DFT results

With r²SCAN, we obtain for trigonal AlB₂P₂Sb (P3m1, trigonal) a calculated E_g of 0.58 eV.
Calculations on TaNb2Sb3 (Imm2) with r²SCAN yield a ΔE_f of -0.15 eV atom⁻¹.
With r²SCAN, we obtain for Mn2FeGa (F-43m) (-1% biaxial strain in the (001) plane) a crystallographic density D_x of 7.857 g/cc, a mean nearest-neighbour distance of 2.529 Å, a min. Mn–1NN distance of 2.529 Å, a longest Mn bond length in the first coordination shell of 2.529 Å and an ε_⊥ (normal to the (001) plane) of 1.737 %.
Calculations on orthorhombic In₄P₃Sb (Amm2, orthorhombic) with MN15 (remark: doubtful: the run may have ended in a false, metastable or unconverged electronic or spin state) yield a calculated E_g of 0.41 eV.
Calculations on orthorhombic Ca₄SSe₃ (Cmmm, orthorhombic) (-3.6% biaxial strain in the (001) plane, other dimensions held) with r²SCAN yield a lowest zone-centre optic mode frequency (negative when imaginary) of 88.71 cm^-1, a ⟨ε_∞⟩ of 5.146 and a direction-averaged n(0) of 2.268.
Calculations on rhombohedral Cd₄S₂SeTe (R3m, rhombohedral) (+1.5% uniaxial strain along [1-100], other dimensions held) with PBEsol yield a lowest zone-centre optic mode frequency (negative when imaginary) of 24.97 cm^-1.
Calculations on orthorhombic calcium cadmium copper oxide CaCdCu₄O₆ (Pmm2, orthorhombic) with PBEsol (remark: without LO-TO splitting) yield a highest Γ-point phonon frequency of 611 cm^-1.
With r²SCAN, we obtain for BaSrTe2 (P4/mmm) (-2% uniaxial strain along [001]) a calculated minimum vertical band gap of 1.974 eV.
Calculations on monoclinic hafnium zirconium sulfide HfZrS₄ (P2/m, monoclinic) (-3% uniaxial strain along [010], other dimensions held) with r2SCAN+D3(BJ) (remark: without LO-TO splitting) yield a highest Γ-point phonon frequency of 358 cm^-1.
With HSE06, we obtain for Ga2AsBi (I-42d) a ΔE_f of -0.22 eV atom⁻¹.
With r²SCAN, we obtain for rhombohedral In₇PAs₆ (R3m, rhombohedral) (at 4 GPa) (remark: without LO-TO splitting) a highest Γ-point phonon frequency of 338 cm^-1.
With HSE06, we obtain for rhombohedral CsIO₃ (R3m, rhombohedral) a calculated minimum vertical band gap of 4.289 eV. Experiment gives it a band gap of 4.2 eV (powder).
With HSE06, we obtain for MgBe2SeS2 (Cc) (-2.4% uniaxial strain along [001]) a V/N of 17.5 Å^3/atom.
Calculations on tetragonal BaLa₂Au intermetallic (P4mm, tetragonal) with r²SCAN yield a calculated E_g of 0.00 eV.
Calculations on tetragonal SrRbH₂F (P4/mmm, tetragonal) with PET-MAD-S 1.6 (machine-learned potential) yield a bulk elastic modulus of 26 GPa.
Calculations on monoclinic CrWCu₈ intermetallic (P2/m, monoclinic) with PBEsol yield a ΔE_f of 0.17 eV atom⁻¹.
With HSE06, we obtain for trigonal Zn₄SeTe₃ (P3m1, trigonal) a V/N of 27.5 Å^3/atom.
Calculations on chalcopyrite ZnGeAs₂ (+3.6% biaxial strain in the (110) plane) with r²SCAN yield an ε_⊥ (normal to the (110) plane) of -1.635 %.
Calculations on orthorhombic barium cadmium fluoride Ba₂CdF₆ (Immm, orthorhombic) with PBEsol yield a ΔE_f of -3.28 eV atom⁻¹.
Calculations on monoclinic HfCs₂Cl₂I₄ (C2/m, monoclinic) with r²SCAN yield a calculated E_g of 2.76 eV.
Calculations on monoclinic Al₂GaInB₂Sb₆ (Cm, monoclinic) with PET-OMat-S (machine-learned potential) yield a ΔE_f of 0.22 eV atom⁻¹.
Calculations on hexagonal ScRhGa intermetallic (P-6m2, hexagonal) with HSEsol+SOC yield an average DOS within approximately ±0.2 eV of the Fermi level of 0.407 states/eV per atom and a mean Fermi velocity ⟨v_F⟩ of 6.027 10⁵ m/s.
Calculations on hexagonal silver nickel phosphide AgNiP (P-6m2, hexagonal) with PBEsol+DMFT yield a maximum long-time d-shell magnetic moment in the paramagnetic phase of 0.060 Bohr magnetons, a largest instantaneous d-electron local moment of 0.985 Bohr magnetons and a quasiparticle mass enhancement factor m*/m_b of 1.152.
With MS-PBEl, we obtain for rhombohedral lithium iron fluoride LiFeF₆ (R-3, rhombohedral) (+1.8% shear strain between [0001] and [11-20]) a magnetic moment per atom of 0.38 μ_B/atom.